Calculated properties

Formula & Symmetry & Case & Functional & Remark & Result & observed \\
\hline
Fe2Co2Pd3 & I4mm & - & PET-OMat-S (machine-learned potential) & - & formation energy -0.02 eV per atom & - \\
Al$_3$PAs$_2$ & P3m1, trigonal & - & r2SCAN meta-GGA & - & volume 22.0 Å³ per atom & - \\
Nb$_2$Re$_2$Se$_7$Te & Pm, monoclinic & - & PBE+D3(BJ) & - & lattice constant a 5.979 Å; lattice constant b 3.293 Å; lattice constant c 12.61 Å; density 8.287 g/cm³; mean distance to the nearest neighbour 2.560 Å; β of the conventional cell 90.03 ° & - \\
Cr$_2$F$_5$ & C2/c, monoclinic & - & DFT (PBEsol) & - & magnetic moment 1.00 μB per atom & - \\
InGa$_4$P$_3$As$_2$ & R3m, rhombohedral & (10-10)-plane biaxial strain: +2% & r2SCAN meta-GGA & - & computed smallest direct gap 0.888 eV & - \\
GaAlPAs & Pmm2 & +1% biaxial strain in the (001) plane, other dimensions held & MS2 & - & computed band gap 1.72 eV & - \\
TiMoN$_2$ & P-3m1, trigonal & - & PET-OMat-S (machine-learned potential) & - & bulk modulus 299 GPa & - \\
ordered GaTe$_{0.25}$Se$_{0.75}$ & P3m1, trigonal & - & r²SCAN+D3(BJ) & - & hole mass (harmonic mean over directions) 0.219 m_e & - \\
HfSn$_2$SiO$_8$ & Pmmm, orthorhombic & (001)-plane biaxial strain: +2% & SevenNet-0 (machine-learned potential) & - & energy relative to the unstrained cell 15.11 meV/atom; mean in-plane stress, positive in tension 10.11 GPa & - \\
TiGeSi2O8 & Immm & -2% biaxial strain in the (100) plane & HSE06 hybrid DFT & - & computed band gap 3.42 eV & - \\
Cs2Tl2Br3Cl3 & Fmm2 & -0.8% uniaxial strain along [010] & r2SCAN meta-GGA & - & longest distance from Cl to its first shell of neighbours 2.980 Å; mean transverse strain 0.142 % & - \\
HfSnO$_4$ & P-4m2, tetragonal & - & SevenNet-0 (machine-learned potential) & - & formation energy -2.53 eV per atom & - \\
Fe$_2$CoNi & P2/m, monoclinic & - & WC & - & magnetic moment 1.91 μB per atom & - \\
PbFe$_2$HfO$_6$ & R32, rhombohedral & - & PET-OMat-S (machine-learned potential) & not the ground state; without LO-TO splitting & highest zone-center phonon 654 cm⁻¹ & - \\
W4Se5Te3 & P3m1 & -0.75% biaxial strain in the (0001) plane & PBE+D3(BJ) & - & lattice constant a 3.335 Å; lattice constant c 26.38 Å; density 9.888 g/cm³; mean distance to the nearest neighbour 2.583 Å; shortest distance from Se to its first shell of neighbours 2.538 Å; longest distance from Se to its first shell of neighbours 2.547 Å & - \\
NiCoIn & P6$_3$/mmc, hexagonal & P = 4 GPa & DFT (PBE) & - & volume 13.7 Å³ per atom & - \\
CrSBr & Pmmn & - & LDA (VWN) & doubtful: the gap is so narrow that the bands may be crossed or inverted & computed band gap 0.07 eV & band gap 1.54 eV (FeOCl-type layered, scanning tunnelling spectroscopy) \\
Ce$_2$TiO$_6$ & P-3m1, trigonal & - & DFT (PBEsol) & - & density 6.619 g/cm³; mean distance to the nearest neighbour 2.160 Å; lattice constant a 3.758 Å; lattice constant c 8.701 Å; mean distance from the Ti site to its 8 nearest neighbours 2.153 Å & - \\
rock-salt PbSe & Fm-3m & -0.8% uniaxial strain along [110] & DFT (PBEsol) & - & volume 28.3 Å³ per atom & unstrained PbSe (Fm-3m): volume 28.67 Å³/atom (298 K, diffraction) \\
GaRu$_3$C & Pm-3m, cubic & using the ZrRu$_3$C cell parameters & DFT (PBE) & - & Poisson's ratio (Hill average) 0.278; longitudinal speed of sound in a polycrystal 5.993 km/s; transverse speed of sound in a polycrystal 3.322 km/s; elastic Debye temperature 460.8 K & - \\
BaSnO3 & I4/m & on the lattice of BaTiO3 & SCAN & - & hole mass (harmonic mean over directions) 2.986 m_e & - \\
AgCu & P3m1, trigonal & (11-20)-plane biaxial strain: -2.25% & EAM (force field) & - & energy relative to the unstrained cell 8.278 meV/atom; mean in-plane stress, positive in tension -3.605 GPa & - \\
CuGaAsBr & I2$_1$2$_1$2$_1$, orthorhombic & ε_[100] = -1.5%, uniaxial & PET-OMAD-S+D3(BJ) (machine-learned potential) & - & energy relative to the unstrained cell 0.568 meV/atom; uniaxial stress, positive in tension -0.544 GPa & - \\
NbVN$_2$ & P3m1, trigonal & - & r2SCAN meta-GGA & - & density of states within about 0.2 eV of the Fermi level 0.476 states/eV per atom; mean Fermi velocity 2.783 10⁵ m/s & - \\
ordered Mg$_{0.25}$Zn$_{0.75}$S & P3m1, trigonal & ε_[0001] = -2.4%, uniaxial & PET-MAD-S 1.6 (machine-learned potential) & - & energy relative to the unstrained cell 3.949 meV/atom; uniaxial stress, positive in tension -2.547 GPa & - \\
ordered In$_{0.5}$Ga$_{0.5}$S & P-6m2, hexagonal & - & PBE+D3(BJ) & - & lattice constant a 3.733 Å; lattice constant c 15.83 Å; density 4.324 g/cm³; mean distance to the nearest neighbour 2.445 Å; shortest distance from S to its first shell of neighbours 2.391 Å; longest distance from S to its first shell of neighbours 2.499 Å & - \\
rock-salt LiCl & Fm-3m & -1% uniaxial strain along [111] & DFT (PBE) & - & energy relative to the unstrained cell 0.325 meV/atom; uniaxial stress, positive in tension -0.607 GPa & - \\
BiSb$_3$Se$_3$Te$_3$ & - & freestanding sheet, both in-plane lattice constants changed by +1.2% & DFT (PBE) & doubtful & ionization energy 5.00 eV & - \\
CoAuCu$_2$Sn$_4$ & P2/m, monoclinic & (001)-plane biaxial strain: -1% & MACE-MPA-0 (machine-learned potential) & - & volume 19.7 Å³ per atom & - \\
L12 AuCu3 & Pm-3m & +0.8% biaxial strain in the (001) plane & BLYP & - & density of states within about 0.2 eV of the Fermi level 0.293 states/eV per atom; energy relative to the unstrained cell 0.217 meV/atom; mean in-plane stress, positive in tension 0.714 GPa & - \\
AgNaClBr & P3m1, trigonal & - & DFT (PBEsol) & - & density 3.508 g/cm³; mean distance to the nearest neighbour 2.629 Å; lattice constant a 4.345 Å; lattice constant c 7.129 Å; mean distance from the Na site to its 4 nearest neighbours 2.731 Å & - \\
TaNbP2 & Pmm2 & - & PET-MAD-S 1.6 (machine-learned potential) & - & formation energy -1.06 eV per atom & - \\